As measured, AuCl3 (P21/c) has a volume of 26.81 Å³/atom (diffraction). r2SCAN-L predicts that gold(III) chloride (P2_1/c, #14) has a volume of 27.6 Å³/atom.
Measurements on CaCO3 (R-3c) find a volume of 12.23 Å³/atom (298 K, diffraction). r2SCAN+D3 gives calcite CaCO3 (R-3c) a volume of 12.1 Å³/atom.
r2SCAN0 predicts that LaRh (Cmcm, #63) has a volume of 23.5 Å³/atom.
In experiments on NaF (Fm-3m), the volume is 12.44 Å³/atom (303 K, diffraction). SCAN gives villiaumite (sodium fluoride) a volume of 11.7 Å³/atom.
Experimentally, GdAs (Fm-3m) has a volume of 25.08 Å³/atom (diffraction). HSEsol gives rock-salt gadolinium arsenide a volume of 24.8 Å³/atom.
As measured, PrScO3 (Pnma) has a volume of 13.01 Å³/atom (298 K, diffraction). MS2 gives PrScO3 (Pnma) a volume of 13.0 Å³/atom.
r2SCANh predicts that chalcopyrite cadmium silicon arsenide has a volume of 23.8 Å³/atom.
vdW-DF3-opt2 predicts that ScOs2 (P63/mmc) has a volume of 16.5 Å³/atom.
rVV10 predicts that K2NiF4-type Ba2ZrS4 has a volume of 28.3 Å³/atom.
In experiments on LuPO4 (I41/amd), the volume is 11.40 Å³/atom (diffraction). HSEsol gives zircon-type lutetium phosphate (I4_1/amd, #141) a volume of 11.3 Å³/atom.
As measured, RbH2PO4 (Fdd2) has a volume of 13.04 Å³/atom (diffraction). PBEsol predicts that paraelectric rubidium dihydrogen phosphate (I-42d, #122) has a volume of 13.0 Å³/atom.
Measurements on CsSnCl3 (Pm-3m) find a volume of 33.35 Å³/atom (diffraction). PBEsol gives cubic cesium tin trichloride (Pm-3m, #221) a volume of 33.5 Å³/atom.